compound, space group, experiment, functional, remark, result
cesium germanium iodide (CsGeI3), "R3m, rhombohedral", band gap 1.63 eV, RPBE, it relaxed far from the starting structure, calculated minimum direct energy gap 2.23 eV
2H-molybdenum diselenide, -, "a = 3.288, c = 12.92 Å (2H)", r2SCAN+D4, -, lattice parameter a 3.334 angstrom; unit cell dimension c 13.119 angstrom
inverse spinel iron orthotitanate, "Imma, orthorhombic", "Fe2TiO4 (ulvöspinel, Fd-3m): formation enthalpy -1497.5 kJ/mol, or -2.2172 eV/atom (298 K)", DFT (PBEsol), -, ΔH_f -1.86 eV/atom
dolomite CaMg(CO3)2, R-3, static permittivity 8 (dolomite), DFT-LDA, -, static relative permittivity 7.7
D024 TiPd3, P63/mmc, formation enthalpy -260 kJ/mol, "PET-MAD (a learned potential that was trained on r2SCAN), at its own relaxed structure and not DFT's", -, ΔH_f -0.67 eV/atom
gadolinium dicarbide (GdC2), "I4/mmm, tetragonal", formation enthalpy -25 kcal/mol (298 K), DFT (PBE), -, ΔH_f -0.19 eV/atom
AsSeI, "P21/c, monoclinic", -, revTPSS, -, ΔH_f -0.18 eV/atom
bcc barium, -, "C44 9.5 GPa (300 K, inelastic neutron scattering)", revPBE, -, elastic stiffness coefficient c33 10.8 GPa; elastic stiffness coefficient c44 9.6 GPa; elastic stiffness coefficient c66 9.6 GPa